Computed values

L10 NiPt in P4/mmm (spins alternating (110) planes) was studied in DFT-PBEsol, where its maximum local spin moment equals 0.000 μB and its E − E(FM start) equals 20.35 meV per Ni atom. Experiment gives Ni0.5Pt0.5 (alloy, Fm-3m) an ordered moment of 0.28 μB (for Ni, magnetic diffuse neutron scattering).

iron monosulfide in P6$_{3}$/mmc was studied in WC (remark: doubtful), where its maximum local spin moment equals 0.188 μB. When FeS (hexagonal) is measured, the ordered moment is 4 μB (for Fe, neutron diffraction).

ScTl$_{3}$V$_{2}$O$_{8}$ in P$\bar{3}$m1 was studied in PBE+U, where its maximum local spin moment equals 0.000 μB.

BaFe$_{2}$TiO$_{6}$ in R3 was studied in PBE+U, where its maximum local spin moment equals 4.042 μB.

Bi2Cr2Al2O9 in Pbam was studied in PBE+U, where its maximum local spin moment equals 2.900 μB.

Eu2Cd6Al3 in R-3c was studied in PBE+U, where its maximum local spin moment equals 6.760 μB.

Within DFT (r2SCAN), PdCo$_{2}$P$_{2}$O$_{8}$ in P2$_{1}$/c is found to have a maximum local spin moment of 2.750 μB.

Within HSE03, VTaNbO$_{6}$ in C2/m is found to have a maximum local spin moment of 1.705 μB.

K$_{4}$MnPtF$_{12}$ in R$\bar{3}$m was studied in DFT (r2SCAN), where its maximum local spin moment equals 2.474 μB.

Within WC, TiCoBi in F$\bar{4}$3m (on the lattice of ZrCoBi) is found to have a maximum local spin moment of 0.000 μB.

CuMnO$_{2}$ in P$\bar{1}$ (+3% uniaxial strain along [001], other dimensions held) was studied in DFT-PBE, where its maximum local spin moment equals 3.565 μB, its strain energy E$_{s}$ equals 9.551 meV per atom and its σ$_{uniaxial}$ (tensile > 0) equals 8.966 GPa. In experiments on unstrained CuMnO2 (triclinic low-temperature crednerite (C-1 setting), P-1), the ordered moment is 3.03 μB (for Mn, 4 K, neutron powder diffraction).

Within DFT (r2SCAN), Rb4K2Fe2O5 in C2/m is found to have a maximum local spin moment of 3.480 μB.

Within PBE+U, Gd$_{2}$LaNi$_{4}$P$_{4}$ in Immm is found to have a maximum local spin moment of 6.900 μB.

NiBr2 in P-3m1 (at 3 GPa) was studied in DFT (LDA), where its maximum local spin moment equals 1.266 μB. Experimentally, NiBr2 (CdCl2 type, R-3m) at ambient pressure has an ordered moment of 2 μB (for Ni).

Within PBE+U, Na$_{4}$Cu$_{3}$FeF$_{12}$ in Amm2 is found to have a maximum local spin moment of 4.390 μB.

Within PBE+U, cesium tetrafluorooxovanadate(V) in Pnma is found to have a maximum local spin moment of 0.000 μB.